First-principles data

tetragonal AlNiRuTi (space group P4mm) was studied in PET-OMat-S (machine-learned potential), where its elastic tensor component C<sub>44</sub> equals 78.39 GPa, its Poisson's ratio (Voigt–Reuss–Hill average) equals 0.288, its polycrystalline P-wave velocity equals 6.401 km/s, its isotropic aggregate V<sub>S</sub> equals 3.493 km/s and its Θ<sub>D</sub> (elastic) equals 486.3 K. monoclinic PbGe<sub>3</sub>Te<sub>4</sub> (space group Cm) was studied in GGA-PBEsol, where its E<sub>form</sub> equals -0.14 eV atom⁻¹. cubic SrRuO3 (space group Pm-3m) was studied in WC, where its cell volume per atom equals 12.0 Å3/atom. When SrRuO3 (Pnma) is measured, the volume is 12.08 Å³/atom (diffraction). hexagonal Zr<sub>2</sub>Ba<sub>2</sub>Se<sub>3</sub>Te<sub>3</sub> (space group P-6m2) was studied in BLYP, where its E<sub>form</sub> equals -1.41 eV atom⁻¹. LiBO2 (space group P21/c) was studied in HSE06 hybrid DFT, where its calculated E<sub>gap</sub> equals 7.45 eV. Experiment gives it an optical gap of 7.56 eV (vacuum-UV transmission cutoff). Within GGA-PBE, trigonal potassium aluminum molybdate (space group P-3m1) (biaxially strained by -1.2% in the (0001) plane) is found to have a cell volume per atom of 16.4 Å3/atom. Within MS2, tetragonal MgNaSb (space group P4/nmm) (biaxially strained by -1.2% in the (001) plane) is found to have a cell volume per atom of 26.4 Å3/atom. Experiment gives unstrained MgNaSb (P4/nmm) a volume of 27.57 Å³/atom (diffraction). Within r2SCAN meta-GGA, trigonal Nb<sub>3</sub>Hf<sub>3</sub>C<sub>4</sub> (space group P3m1) (P = 4 GPa) is found to have a volume change of -2.065 %. fluorite-type silica (space group Fm-3m) was studied in MACE-MPA-0 (machine-learned potential), where its ΔE relative to Pna21 equals 1160 meV atom⁻¹. cubic Ga<sub>4</sub>Cr (space group Im-3m) was studied in MS2, where its density of electronic states g(E) within roughly 0.4 eV on either side of the Fermi level equals 0.138 states/eV per atom. Within MACE-MPA-0 (machine-learned potential), AlB2As2P (space group P3m1) is found to have an incompressibility of 95 GPa. Within MACE-MPA-0 (machine-learned potential), AlBiFe2O6 (space group R3) is found to have an elastic tensor component C<sub>44</sub> of 54.91 GPa, a Poisson's ratio (Voigt–Reuss–Hill average) of 0.328, a polycrystalline P-wave velocity of 6.068 km/s, an isotropic aggregate V<sub>S</sub> of 3.072 km/s and a Θ<sub>D</sub> (elastic) of 454.3 K. HfTiVN3 (space group P3m1) (+1.6% biaxial strain in the (10-10) plane) was studied in GGA-PBEsol, where its density of electronic states g(E) within roughly 0.2 eV on either side of the Fermi level equals 0.493 states/eV per atom, its E(ε) − E(0) equals 8.479 meV atom⁻¹ and its direction-averaged in-plane stress σ<sub>ip</sub> (positive for tension) equals 8.703 GPa. LuYHg6 (space group R-3m) was studied in rVV10, where its density of electronic states g(E) within roughly 0.2 eV on either side of the Fermi level equals 0.386 states/eV per atom. Within DFT-LDA, trigonal TaZr (space group P-3m1) is found to have a density of electronic states g(E) within roughly 0.2 eV on either side of the Fermi level of 1.635 states/eV per atom and an avg. Fermi velocity v<sub>F</sub> of 2.759 10⁵ m/s. Within PET-OMat-S (machine-learned potential), monoclinic Sn<sub>3</sub>Si<sub>4</sub>C<sub>5</sub>Ge<sub>2</sub> (space group Cm) (P = 3 GPa) is found to have a cell volume per atom of 15.2 Å3/atom. Within DFT-LDA, TaNbRu6 (space group P4/mmm) (-0.8% biaxial strain in the (001) plane) is found to have a density of electronic states g(E) within roughly 0.2 eV on either side of the Fermi level of 1.099 states/eV per atom and a direction-averaged in-plane stress σ<sub>ip</sub> (positive for tension) of -3.299 GPa. Within PET-MAD-S 1.6 (machine-learned potential), monoclinic Zn<sub>3</sub>CdS<sub>3</sub>Se (space group Cm) (biaxially strained by +1.6% in the (001) plane) is found to have an E(ε) − E(0) of 3.317 meV atom⁻¹ and a direction-averaged in-plane stress σ<sub>ip</sub> (positive for tension) of 1.494 GPa. tetragonal yttrium nickel borocarbide (space group I4/mmm) was studied in GGA-PBE, where its cell volume per atom equals 10.9 Å3/atom. Within r²SCAN+D4, tetragonal Ga<sub>2</sub>PSb (space group P-4m2) is found to have a cell volume per atom of 24.0 Å3/atom. Within PBE+D3(BJ), W3PtS2Se6 (space group P3m1) (+2.25% shear strain between [1-100] and [0001]) is found to have a mean distance to the closest neighbouring atom of 2.500 Å, a shortest Pt–X distance (X in the first shell) of 2.548 Å and a maximum first-shell bond length around platinum of 2.560 Å. Sr2GaSbO6 (space group Fm-3m) (+2% biaxial strain in the (110) plane) was studied in PW91 (remark: doubtful), where its direction-averaged hole mass m<sub>h</sub> (harmonic mean) equals 0.996 mₑ. Within GGA-PBE, monoclinic Al<sub>2</sub>GaInSc<sub>2</sub>N<sub>6</sub> (space group C2) (C2 site ordering, fraction of unlike pairs = 43%) (remark: doubtful: it includes the strain energy of another functional's geometry) is found to have an E − E(C2 order, 71% unlike pairs) of -1.970 meV atom⁻¹. Within GGA-PBE, tetragonal SiGe<sub>3</sub> (space group P-4m2) (biaxially strained by -1% in the (001) plane) (remark: doubtful: it includes the strain energy of another functional's geometry) is found to have an E(ε) − E(0) of 9.754 meV atom⁻¹.